rutile MnF2 (P42/mnm) / r²SCAN+U fit to orders, Monte Carlo / Néel temperature from energy mapping: 59 K [observed: Néel temperature = 67.4 K]
thallium copper manganese sulfide (TlCuMnS2) (No. 9), transition: Néel / r²SCAN fit to orders, Monte Carlo / Néel temperature from energy mapping: 358 K
MnO (Cmc21), transition: Néel / r²SCAN+U fit to orders, Monte Carlo / Néel temperature from energy mapping: 376 K [observed: MnO (Fm-3m): Néel temperature = 122 K (susceptibility maximum)]
lead manganese oxide (PbMn2O4) (No. 40), transition: Néel / r²SCAN+U+rVV10 fit to orders, Monte Carlo / Néel temperature from energy mapping: 83 K
Rb2Fe4O7 (P-31m) / r²SCAN+U fit to orders, Monte Carlo / Néel temperature from energy mapping: 715 K
barium cobalt oxide (BaCo2O4) (No. 46), transition: Néel / r²SCAN+U fit to orders, Monte Carlo / Néel temperature from energy mapping: 560 K
Na2Mn2OSe2 (No. 139), transition: Néel / r²SCAN+rVV10 fit to orders, Monte Carlo / Néel temperature from energy mapping: 180 K
Mn2O(CN2) (C2), transition: Néel / r²SCAN fit to orders, Monte Carlo / Néel temperature from energy mapping: 320 K
spinel cobalt rhodite / r²SCAN+U fit to orders, Monte Carlo / Néel temperature from energy mapping: 20 K [observed: Néel temperature = 27 K]
cesium cobalt oxide (CsCoO2) (No. 122), transition: Néel / r²SCAN+U fit to orders, Monte Carlo / Néel temperature from energy mapping: 709 K [observed: CsCoO2 (Cmce): Néel temperature = 423.7 K (by muon-spin relaxation)]
Mn2ScSbO6 double perovskite, transition: Néel / r²SCAN+rVV10 fit to orders, Monte Carlo / Néel temperature from energy mapping: 44 K
RbVMoF6 (Pmmm) / r²SCAN+U+rVV10 fit to orders, Monte Carlo / Néel temperature from energy mapping: 177 K
rhombohedral LaFeO3 (R-3c), transition: Néel / r²SCAN+U fit to orders, Monte Carlo / Néel temperature from energy mapping: 643 K [observed: LaFeO3 (Pnma): Néel temperature = 738 K]
thallium strontium manganese oxide (TlSr2MnO5) (No. 46), transition: Néel / r²SCAN+U fit to orders, Monte Carlo / Néel temperature from energy mapping: 202 K
rubidium chromium chloride (RbCr2Cl5) (No. 65), transition: Néel / r²SCAN+U+rVV10 fit to orders, Monte Carlo / Néel temperature from energy mapping: 111 K
BaCoO2 (P3121), transition: Néel / r²SCAN+U fit to orders, Monte Carlo / Néel temperature from energy mapping: 176 K [observed: Néel temperature = 335 K (by magnetic susceptibility, on a powder)]